Formula; Space group; Method; Volume [Å³/atom]; measured
monoclinic Rb2TlLuF6; P21, #4; hybrid DFT (HSE06); 21.0; -
rhombohedral LiCuO2; R-3m, #166; hybrid DFT (HSE06); 8.5; -
triclinic POIBr2; P-1, #2; rev-vdW-DF2; 31.4; -
tetragonal Co2NiPt; I-4, #82; DFT (r2SCAN); 12.0; -
orthorhombic KLiLa2O4; Pmc21, #26; r2SCAN+rVV10; 16.6; -
triclinic K2HP3O9; P1, #1; DFT (r2SCAN); 16.6; -
Li2MgGeS4; I-4; DFT (r2SCAN); 20.9; -
monoclinic Sr(N3)Br; P21/m, #11; hybrid DFT (HSE06); 18.5; -
hexagonal ScRu6P4; P-6m2, #187; DFT (r2SCAN); 13.6; -
trigonal Ra2MnCl6; P-3m1, #164; r2SCAN+U; 26.8; -
cubic CsAlO2; Fd-3m, #227; DFT (r2SCAN); 16.8; volume = 16.60 Å³/atom (diffraction)
BaCdGe; P-6m2; DFT (r2SCAN); 30.8; BaCdGe (P63/mmc): volume = 29.99 Å³/atom (diffraction)
hexagonal MnZrF6; P63/mmc, #194; r2SCAN+U; 17.4; -
cubic SiF4; I-43m, #217; DFT (PBE); 19.6; -
tetragonal KReO4; I41/amd, #141; r2SCAN+rVV10; 18.7; KReO4 (I41): volume = 16.84 Å³/atom (diffraction)
orthorhombic CsNaF2; Pna21, #33; DFT (r2SCAN); 23.1; -
cubic CrRu2Be; Fm-3m, #225; DFT (r2SCAN); 11.8; -
cubic V4Mn3Cu; Im-3m, #229; DFT (r2SCAN); 13.3; -
orthorhombic La3Ni; Pnma, #62; DFT (PBE); 30.4; -
orthorhombic BaCuScSe3; Cmcm, #63; vdW-DF3-opt2; 23.6; -
triclinic NHS2F6; P1, #1; rev-vdW-DF2; 14.8; -
orthorhombic Al2O2BrCl; Pmm2, #25; r2SCAN+rVV10; 15.6; -
trigonal BaCrReO6; P312, #149; r2SCAN+U; 14.7; -
TiVCl6; R-3; DFT (PBE); 22.6; -